GFN1-xTB (tight binding) gives InGa2P3 in I-4m2 an average volume per atom of 23.4 A^3/atom.

r2SCAN gives GaInO3 in R-3c an average volume per atom of 10.7 A^3/atom. Experiment gives GaInO3 (P63/mmc) a volume of 11.42 Å³/atom (diffraction).

PBEsol gives CsCl-type GdCd in Pm-3m an average volume per atom of 25.6 A^3/atom.

PET-OMat-S (machine-learned potential) predicts that FeB-type TiSi in Pnma (-2.4% uniaxial strain along [100]) has an average volume per atom of 14.8 A^3/atom.